Simulation summary

PET-OMat-S+D3(BJ) (machine-learned potential) predicts that Mg4SSeTe2 (P-42m) has a min. optical phonon freq. at Γ (imag. as negative) of 51.17 cm^-1.
PET-OMat-S+D3(BJ) (machine-learned potential) predicts that In2BPAs2 (I-4m2) (remark: without LO-TO splitting) has a highest phonon wavenumber at q = 0 (without LO–TO splitting) of 538 cm^-1.
SevenNet-l3i5 (machine-learned potential) predicts that ordered CdCuS1.5Se0.5 (Cm) has a bulk modulus K of 57 GPa.
PET-OMAD-S+D3(BJ) (machine-learned potential) predicts that vacancy-ordered double perovskite Cs2SnCl6 (Fm-3m) (+1% biaxial strain in the (001) plane) (remark: without LO-TO splitting) has a highest phonon wavenumber at q = 0 (without LO–TO splitting) of 302 cm^-1. In experiments on unstrained Cs2SnCl6 (vacancy-ordered double perovskite, Fm-3m), the highest zone-centre phonon is 308 cm⁻¹ (powder, Raman spectroscopy).
PET-OMat-S+D3(BJ) (machine-learned potential) predicts that ordered ZnS0.625Se0.375 (P3m1) has an average volume per atom of 20.6 Å^3/atom.
PET-OMat-S (machine-learned potential) gives CsCl-type CuZr a Hill shear modulus of 24.15 GPa, an aggregate Young's modulus Y (VRH) of 67.70 GPa, a second-order elastic constant C11 of 126.9 GPa, a second-order elastic constant C12 of 108.0 GPa, a second-order elastic constant C44 of 44.41 GPa and a VRH Poisson's ratio of 0.401. In experiments on CuZr (amorphous), the shear modulus is 31.3 GPa, the Young's modulus is 85.3 GPa (293 K) and the Poisson's ratio is 0.36 (293 K).
PBE+U gives Rb6Fe2O5 (Cm) an average volume per atom of 23.8 Å^3/atom.
optB88-vdW gives ordered Ta0.5Nb0.5P (P-6m2) a min. optical phonon freq. at Γ (imag. as negative) of 178.7 cm^-1.
r2SCAN gives rutile vanadium dioxide (antiferromagnetic order between adjacent (001) planes) (remark: doubtful: it includes the strain energy of another functional's geometry) a ΔE with respect to the FM-initialized state of 171.4 meV per V atom.
LDA predicts that ordered Ge0.25Si0.75 (R3m) has a min. optical phonon freq. at Γ (imag. as negative) of 94.96 cm^-1.
r2SCAN+D3(BJ)-ATM gives LaBiAl2O6 (P4/mmm) an average volume per atom of 10.7 Å^3/atom.
PBE predicts that LaLuO2S (P3m1) ((0001)-plane biaxial strain: -0.75%) (remark: doubtful) has a c of 8.138 Å and a shortest O nearest-neighbour distance of 1.972 Å.
LAK gives TiTaO4 (I-4m2) a calculated band gap of 0.00 eV.
PBE gives zinc-blende GaN (F-43m) (+2.4% biaxial strain in the (110) plane, other dimensions held) an E_strained − E_unstrained of 17.12 meV/atom and an average in-plane stress (tensile positive) of 9.077 GPa.
PET-OMat-S (machine-learned potential) predicts that Al2NP (P3m1) has a bulk modulus K of 114 GPa.
GW (G₀W₀@PBE) gives RbInS2 (I-42d) (4.5 GPa) a calculated band gap of 3.11 eV.
PBEsol predicts that beta-Si3N4 (P63/m) has a static dielectric constant of 8.2. Experiment gives Si3N4 (P63/m) a static permittivity of 7.9 (ceramic, hot-pressed, at 10 GHz).
PBEsol predicts that L12 Pt3Ga (Pm-3m) has a mass per unit volume of 18.49 g/cm3, a mean nearest-neighbour distance of 2.750 Å, a lattice parameter a of 3.889 Å and an average distance from the Pt site to its 12 nearest neighbors of 2.750 Å. When Pt3Ga (Pm-3m) is measured, a = 3.893 Å (L1_2).
r2SCAN predicts that Sn8C7Ge (P3m1) (remark: doubtful) has a density of states N(E) averaged over approximately EF ± 0.4 eV of 0.116 states/eV per atom.
rigid-ion Morse (force field) predicts that ordered Mg0.5Zn0.5SnO3 (Pm) (ε = +1.5% along [010], all other strain components zero) has an E_strained − E_unstrained of 1.836 meV/atom and a uniaxial stress (+ tensile, − compressive) of 3.266 GPa.
LDA predicts that TaWMo3P5 (P3m1) has a heat of formation of -0.76 eV/atom.
PBE gives CdSiSb2 (P4/mmm) (keeping the ZnSiSb2 lattice) (remark: doubtful) an average Fermi velocity of 9.294 10⁵ m/s.
PBEsol predicts that Ga3AlO6 (Cm) (-1% biaxial strain in the (010) plane) has a largest O–ligand distance in the first coordination shell of 2.064 Å and an ε⊥ (normal to the (010) plane) of 0.576 %.
rev-vdW-DF2 predicts that SnZn3Se4 (P4/mmm) (remark: doubtful) has a density of states N(E) averaged over approximately EF ± 0.2 eV of 0.206 states/eV per atom.
PBE gives K2Ge2Se5 (P21/m) (remark: doubtful: the cell may not be fully relaxed) a harmonic mean of the directional hole effective masses of 2.349 m_0.
r2SCAN predicts that PtAgCuAl (Pmmm) (-1.6% uniaxial strain along [010]) has a lattice parameter a of 3.616 Å, a unit-cell edge length b of 3.836 Å, a c of 4.153 Å, a mass per unit volume of 11.34 g/cm3, a mean nearest-neighbour distance of 2.636 Å and a shortest Pt nearest-neighbour distance of 2.636 Å.
PBE+U predicts that Y2FeAlO6 (Fm-3m) (at 20 GPa) has a max. atomic spin moment ms of 4.329 Bohr magnetons.
PBEsol predicts that ZrTaNbSi6 (P2) has an average volume per atom of 14.9 Å^3/atom.
HSE06 gives Bi2O2Se (bismuth oxyselenide) (I4/mmm) a calculated band gap of 0.99 eV.
LDA (VWN) gives TiN (titanium nitride) ((110)-plane biaxial strain: -1%) a calculated band gap of 0.00 eV. Experiment gives unstrained TiN (rock-salt (B1), Fm-3m) a band gap of 0 eV (a metal, no gap).
PBE predicts that InP3O9 (indium metaphosphate) (Cc) ((001)-plane biaxial strain: -0.8%) has an average volume per atom of 13.8 Å^3/atom. Experimentally, unstrained InP3O9 (Cc) has a volume of 13.12 Å³/atom (diffraction).
PBE gives YCrO3 (yttrium chromite) (R-3c) a heat of formation of -2.77 eV/atom.